1. Na2O (space group #227), -2% (111) biaxial strain: TASK calculated band gap 2.88 eV
2. Pt2Ti2VS10 (space group #164), in the VSn2Pt2S10 lattice: r2SCAN+D3(BJ) highest spin magnetic moment among all atomic sites 1.365 Bohr magnetons
3. C22H18O2 (space group #2), at a pressure of 3 GPa: rVV10 (remark: doubtful: the result may have an error that comes from the set-up or the analysis) first-shell C bond distance (max.) 1.517 angstrom
4. Cd2AgCu3Si2S8 (space group #5): OFR2 electron effective mass m* 0.19 m0
5. ordered In0.5Ga0.375Al0.125As (space group #115), uniaxially strained by +3% along [110], zero transverse strain: TASK calculated band gap 0.81 eV
6. NiPtIr2 (space group #123): r2SCAN density of electronic states g(E) within roughly 0.2 eV on either side of the Fermi level 1.151 states/eV per atom, avg. Fermi velocity vF 3.937 10⁵ m/s, energy relative to the I-4m2 phase 72.44 meV atom⁻¹
7. demicheleite-(Br) (BiSBr) (space group Pnma), +3.6% biaxial strain in the (010) plane, other dimensions held: r2SCAN+D3(BJ) electron effective mass m* 0.44 m0
8. Mn7Nb6 (space group #166): PET-OMat-S (machine-learned potential) formation energy -0.13 eV atom⁻¹
9. NiSi (space group #12), in the NiGe lattice: LDA density of electronic states g(E) within roughly 0.2 eV on either side of the Fermi level 0.374 states/eV per atom
10. AgPd4Mo (space group #47), -1.2% (010) biaxial strain: PBEsol+DMFT maximum dynamically screened moment of a d shell in the paramagnetic state 0.230 Bohr magnetons, largest instantaneous d-shell moment m_inst 1.849 Bohr magnetons, ratio of the quasiparticle effective mass to the band mass 1.135
11. K2InYI6 (space group R3): HSE06 average volume per atom 48.0 Å³/atom
12. Cu2BeGeS4 (space group #82): HSE06 calculated smallest direct gap 2.530 eV, median energy of optical transitions 7.049 eV
13. Zn3Rh4P (space group #139): PBEsol bulk modulus B 213 GPa
14. WSBr4 (space group #2): HSE06+D3(BJ) calculated band gap 2.14 eV
15. Fe2S3N (space group #12), 50% unlike-species pairs, C2/m ordering: r2SCAN+rVV10 density of electronic states g(E) within roughly 0.4 eV on either side of the Fermi level 0.363 states/eV per atom, E − E(Pm ordering) 5.152 meV atom⁻¹
16. Ge3Ga2Se3Te3 (space group #160): r2SCAN+rVV10 formation energy -0.24 eV atom⁻¹
17. AgNaO2 (space group #63): r2SCAN orientationally averaged effective hole mass (harmonic average) 2.031 m0
18. NaBrF2 (space group #166), -1.2% (0001) biaxial strain: HSE06 a-axis lattice constant 3.742 angstrom, lattice constant c 17.98 angstrom, ρ 3.219 g/cm³, mean nearest-neighbour distance 2.079 angstrom, d_min(Na–first shell) 2.390 angstrom, first-shell Na bond distance (max.) 2.390 angstrom
19. CoAg4 (space group #72): PBEsol bulk modulus B 122 GPa
20. TaLa2NaO6 (space group #14): PET-OMat-S (machine-learned potential) average volume per atom 14.3 Å³/atom
21. MnIrCoAl (space group P4/nmm), +0.8% uniaxial strain along [001]: r2SCAN average volume per atom 12.9 Å³/atom
22. C10H24Cu2N4O8 (space group #2), at a pressure of 0.5 GPa: HSE06+D3(BJ) (remark: not the ground state) average volume per atom 8.2 Å³/atom; vs measured: C10H24Cu2N4O8 (P-1) at ambient pressure: volume = 8.57 Å³/atom (123 K, diffraction)
23. ordered Ge3Sn0.5Si1.5C3 (space group #6), under biaxial strain of +2% in the (001) plane, other dimensions fixed: HSE06 mean nearest-neighbour distance 2.030 angstrom, d_min(Si–first shell) 1.931 angstrom, first-shell Si bond distance (max.) 2.060 angstrom
24. ordered Al0.25Ga0.75SI (space group #8): rVV10 calculated band gap 0.76 eV
25. Ge5Se7 (space group C2/m), +3% uniaxial strain along [100]: r2SCAN+rVV10 density of electronic states g(E) within roughly 0.4 eV on either side of the Fermi level 0.264 states/eV per atom
26. HgIrS4 (space group #10): r2SCAN bulk modulus B 63 GPa
27. CdHgBeS3 (space group #44): rSCAN electron effective mass m* 0.18 m0
28. ReO3 (space group #191), in the WO3 lattice: r2SCAN wavenumber of the lowest-lying optical phonon at the Brillouin zone centre (negative if imaginary) 68.54 cm-1
29. NbMg2N3 (space group #64): r2SCAN ρ 4.049 g/cm³, mean nearest-neighbour distance 1.963 angstrom, a-axis lattice constant 5.718 angstrom, unit-cell edge length b 10.68 angstrom, lattice constant c 9.858 angstrom, mean distance between the niobium site and the 4 closest atoms 1.957 angstrom
30. CuB2SiO6 (space group #148): PBEsol+DMFT calculated band gap 4.95 eV
31. Mn2O3 (space group #148), under biaxial strain of -3% in the (0001) plane, other dimensions fixed: r2SCAN mean nearest-neighbour distance 1.918 angstrom, d_min(Mn–first shell) 1.875 angstrom, first-shell Mn bond distance (max.) 2.661 angstrom
32. Mg2Co3Ti2 (space group #160): PBEsol density of electronic states g(E) within roughly 0.2 eV on either side of the Fermi level 1.082 states/eV per atom, spin polarisation of the electronic states near the Fermi level -21.06 %, highest spin magnetic moment among all atomic sites 1.275 Bohr magnetons